crystal	space group	case	lab value	theory	result
CoPt	Pmma, orthorhombic	-	CoPt (P4/mmm): formation enthalpy = -0.13 eV/atom (thermochemical compilation)	MACE-MPA-0 (machine-learned potential)	E_form -0.08 eV atom⁻¹
CdI2-type MgI2	-	-2% biaxial strain in the (0001) plane	-	PBE+D3(BJ)	calculated E_gap 3.44 eV